Calculated properties

With optB86b-vdW, we obtain for Na3InP2 (space group Ibam, #72) a theoretical direct band gap of 0.847 eV. Measurements on Na3InP2 (P21/c) find a band gap of 1.37 eV (powder, UV-Vis reflectance).
With HSE06 hybrid DFT, we obtain for Cs2TlCl3 (space group Immm) (-1.5% biaxial strain in the (001) plane) a theoretical direct band gap of 5.099 eV, a strain energy of 1.390 meV per atom and an average in-plane normal stress (+ tensile, − compressive) of -0.375 GPa.
With HSE06 hybrid DFT, we obtain for LiNbRhIn (space group F-43m) a theoretical direct band gap of 1.469 eV and a direction-averaged hole mass mh (harmonic mean) of 0.325 m₀.
Calculations on ZrOTe (space group P4/nmm, #129) with r2SCAN meta-GGA yield a theoretical direct band gap of 1.209 eV.
Calculations on β-BeO (-2% biaxial strain in the (110) plane) with CAM-B3LYP yield a theoretical direct band gap of 12.89 eV. Measurements on unstrained BeO (P63mc) find a band gap of 10.59 eV (ground-state structure, not zinc-blende; at Γ).
With DD-PBE0, we obtain for cubic GaN a theoretical direct band gap of 3.015 eV. Measurements on it find a band gap of 3.27 eV (sphalerite).
With DFT-LDA, we obtain for B4PAsSb2 (space group Pmm2, #25) (at 4 GPa) a theoretical direct band gap of 0.306 eV.
Calculations on KNbF6 (space group Fm-3m) with GW (G₀W₀@HSE06) yield a theoretical direct band gap of 11.33 eV.